Calculated properties

crystal, symmetry, system, method, remark, result, lab value
Mg2SiO4, C2/m, at 7.5 GPa, LDA, doubtful: it includes the strain energy of another functional's geometry, relative enthalpy ΔH vs. the Pnma polymorph 248.5 meV atom⁻¹, -
dicopper sulfide, P4₃2₁2, +0.5% axial strain in the [110] direction, r²SCAN, doubtful, hole effective mass (harmonic mean over directions) 1.006 mₑ, unstrained Cu2S (γ): hole mass 3 m_e (optical)
Al2 As2 Ga1 P1, P3m1, -1.5% axial strain in the [0001] direction, GGA-PBEsol, -, computed smallest valence-to-conduction band gap at the same k-point 1.224 eV, -
CGSe, P6₃/mmc, +1.5% (0001) biaxial strain, GGA-PBEsol, -, atomic volume 23.1 Å³/atom, "unstrained CuGaSe2 (I-42d): volume 21.76 Å³/atom (293 K, diffraction)"
N5 Nb2 Ta3, Amm2, -0.5% (001) biaxial strain, GGA-PBEsol, -, DOS within ~0.2 eV of E_F 0.066 states/eV per atom; strain energy per atom 1.353 meV atom⁻¹; average in-plane stress (tensile positive) -4.045 GPa, -
Hg1 Mg1 S2, P4/mmm, -, r²SCAN, doubtful: it includes the strain energy of another functional's geometry, enthalpy of formation -0.80 eV per atom, -
Hf1 O4 Zr1, I4̄m2, -, optB88-vdW, -, computed smallest valence-to-conduction band gap at the same k-point 4.397 eV, -
hafnium monosilicide, Cmmm, -, AM05, -, DOS within ~0.2 eV of E_F 0.408 states/eV per atom, -
Cd1 S2 Zn1, P4̄m2, -, GGA-PBEsol, -, atomic volume 21.8 Å³/atom, -
Mo2 W1, P3̄m1, -, PET-OMat-S (machine-learned potential), -, minimum optical phonon frequency ω_min at the Γ point (imaginary modes negative) 174.7 cm^-1, -
Ga3 N1 Sb2, P3m1, -, GGA-PBE, -, volumetric mass density 5.431 g/cm3; mean nearest-neighbour distance 2.340 Å; a-axis length 4.043 Å; lattice parameter c 10.08 Å; average of the 4 shortest interatomic distances from the N site 2.267 Å, -
Pb4 Pt1 Rh1, Cmme, -1% axial strain in the [100] direction, GGA-PBE, -, distance from Pt to its farthest first-shell neighbor 3.059 Å; mean ε_trans 0.353 %, -